Simulation summary

Ga3SbSTe5 (R3m) / r2SCAN+D3(BJ) / calculated Eg 0.0 eV
Sc2RuCu (Fm-3m) / rSCAN / calculated Eg 0.0 eV
AsB2Sb (Cm, #8), +1% [100] uniaxial strain / evGW0@r2SCAN / calculated Eg 1.3 eV
Cu2HgS3SnTe (Cm, #8), +1.8% shear deformation between [001] and [010] / PBEsol / calculated Eg 0.0 eV
IPSr2 (R-3m, #166), cell parameters taken from Sr2AsI / TASK / calculated Eg 2.9 eV
F6Rb3Sb (R3, #146) / HSE06 / calculated Eg 5.7 eV
1T-NbS2, uniaxial [0001] strain of -1.5%, laterally clamped / r2SCAN+D3(BJ) / calculated Eg 0.0 eV; vs experiment: unstrained NbS2 (P63/mmc): band gap 0 eV (a metal, no gap)
BaSr2Hg4 (Immm), -4.5% biaxial strain in the (001) plane / HSE06 / calculated Eg 0.0 eV
GaSb (Pa-3, #205) / r2SCAN / calculated Eg 0.0 eV; vs experiment: GaSb (zinc-blende, F-43m): band gap 0.68 eV (direct)
S4Se4TaW3 (Imm2, #44), -2.4% (010) biaxial strain / HISS / calculated Eg 0.0 eV
SrMg4O5 (C2/m), +4.5% biaxial strain in the (001) plane, other dimensions held / SCAN+rVV10 / calculated Eg 3.5 eV
AgMnTe2Tl (F222, #22), at 0.5 gigapascals / HSE06 / calculated Eg 1.5 eV
Ba2Mg4AlSn3 (P-4m2) / r2SCAN / calculated Eg 0.0 eV
L12 FeNi3 / r2SCAN / calculated Eg 0.0 eV
L10 NiPt (P4/mmm, #123), +1.2% (100) biaxial strain / PBEsol / calculated Eg 0.0 eV; vs experiment: unstrained Pt0.5Ni0.5 (alloy, disordered fcc, Fm-3m): band gap 0 eV (a metal, no gap)
AuBa4Pt2Zn (P-6m2, #187), +2.4% (11-20) biaxial strain / HSE06 / calculated Eg 0.0 eV
LiLuO2 (I4_1/amd, #141), +0.75% (110) biaxial strain / r2SCAN+D3(BJ) / calculated Eg 4.4 eV
Li2Pb2Se3 (C2/m, #12), cell parameters taken from Li2Sn2Se3 / HSE06 / calculated Eg 0.6 eV
LiCa5Hg5Sn (Imm2), on the lattice of LiCa5Zn5Sn / HSE06 / calculated Eg 0.0 eV
NbS3Se5W3 (P3m1, #156), +1% (0001) biaxial strain / r2SCAN-L / calculated Eg 0.0 eV
In4P4SeZn (R3m, #160) / HSE06 / calculated Eg 1.4 eV
SSe3Zr2 (Pm, #6) / r2SCAN+rVV10 / calculated Eg 0.7 eV
In4Se3 (R-3m, #166), cell parameters taken from Bi4Se3 / r2SCAN / calculated Eg 0.0 eV; vs experiment: unstrained In4Se3 (Pnnm): band gap 0.65 eV (approximate)
DyPbPt (F-43m, #216), cell parameters taken from DyAuPb / HSE06 / calculated Eg 0.0 eV